Task: estimate the DFT-r2SCAN result for tetragonal zircon BiVO4.
Answer: isotropic average of the lattice thermal conductivity tensor at room temperature 2.234 W/m-K, lattice thermal conductivity perpendicular to the c axis at room temperature 1.884 W/m-K, c-axis lattice thermal conductivity at room temperature 2.933 W/m-K and Tr(κL)/3 at room temperature with zero isotopic mass variance 2.235 W/m-K
As measured, BiVO4 (C2/c) has a thermal conductivity of 1.74 W/(m K) (polycrystal, 96% dense, 295 K, laser flash diffusivity with DSC heat capacity).

Q: What does DFT-PBEsol give for Ba2Y2LiAg3 in I4mm (-1% uniaxial strain along [001])?
A: The lowest optical phonon frequency at Γ (imaginary shown as negative) is 45.57 1/cm.

Task: estimate the DFT-r2SCAN result for SiGe9 in I-4m2, tetragonal (+1.6% uniaxial strain along [110]).
Answer: atomic volume 22.7 Å³/atom

Task: estimate the r2SCAN+SOC result for Pt2B in P63/mmc (+2.25% biaxial strain in the (0001) plane).
Answer: atomic volume 13.1 Å³/atom

Q: What does WC give for Zr4V3CrGe4 in C2/m, monoclinic?
A: The near-Fermi-level density of states (DOS, window half-width ≈ 0.4 eV) is 0.557 states/eV per atom.

Task: estimate the DFT-PBEsol result for alpha′-Ag3In (+1.8% shear strain between [110] and [001]).
Answer: lowest optical phonon frequency at Γ (imaginary shown as negative) 96.39 1/cm

Task: estimate the DFT-r2SCAN result for Zn5S3Te2 in C2, monoclinic.
Answer: atomic volume 22.8 Å³/atom

Q: What does vdW-DF3-opt2 give for CaMg5P4 in P-3m1, trigonal?
A: The lowest optical phonon frequency at Γ (imaginary shown as negative) is 89.27 1/cm.

Task: estimate the SevenNet-l3i5 (machine-learned potential) result for Mn2As3P5 in P1 (remark: doubtful).
Answer: ΔE_mix vs. P-1 MnP4 and P-1 MnAs4 26.36 meV per atom

Task: estimate the DFT-HSE06 result for Sc2Zn2Sn in Cmmm, orthorhombic (remark: without LO-TO splitting).
Answer: top zone-centre optical mode 251 1/cm

Task: estimate the DFT-PBEsol result for ScIrGa2 in Cmcm, orthorhombic.
Answer: atomic volume 16.4 Å³/atom

Q: What does DFT-HSE06 give for RuNiRh in I4mm (remark: doubtful: it includes the strain energy of another functional's geometry)?
A: The formation energy from the elements is 0.16 eV per atom.

Q: What does DFT-PBEsol give for Lu2CN2O2 in P63/mmc, hexagonal?
A: The static dielectric constant ε0 is 11.6.

Task: estimate the PET-OMat-S (machine-learned potential) result for Cu2GeTe3 in Imm2.
Answer: lowest optical phonon frequency at Γ (imaginary shown as negative) 44.69 1/cm

Task: estimate the DFT-HSE06 result for 1T-MnSe2.
Answer: total magnetic moment per atom 1.00 Bohr magnetons per atom
Experimentally, MnSe2 (P-3m1) has a saturation moment per atom of 1.3 μB (monolayer, film, approximate, MBE-grown on GaSe-seeded GaAs).

Task: estimate the DFT-r2SCAN result for Ca6S5 in C2/m.
Answer: atomic volume 25.0 Å³/atom

Q: What does MACE-MPA-0 (machine-learned potential) give for CaScCu2Sn2 in P-3m1, trigonal (remark: without LO-TO splitting)?
A: The top zone-centre optical mode is 187 1/cm.

Task: estimate the B3LYP result for YRhTe in F-43m (on the lattice of ScRhTe).
Answer: calculated Eg (direct) 1.958 eV

Q: What does BEEF-vdW give for Tl5Cl2Br3 in C2/m?
A: The formation energy from the elements is -1.13 eV per atom.

Q: What does DFT-PBEsol give for IrRh3In4 in Im-3m, cubic?
A: The formation energy from the elements is -0.33 eV per atom.

Task: estimate the DFT-PBEsol result for Ba2TiS2Te2 in I4/mmm.
Answer: atomic volume 28.1 Å³/atom

Task: estimate the DFT-HSE06 result for Mg3Cd3Zn4Sn2 in I4/mmm, tetragonal.
Answer: atomic volume 20.4 Å³/atom

Task: estimate the DFT-HSE06 result for BaSiF6 in R-3m (+3% uniaxial strain along [0001], other dimensions held) (remark: without LO-TO splitting).
Answer: top zone-centre optical mode 712 1/cm

Q: What does DFT-r2SCAN give for TiAg3S4 in P-43m?
A: The formation energy from the elements is -0.58 eV per atom.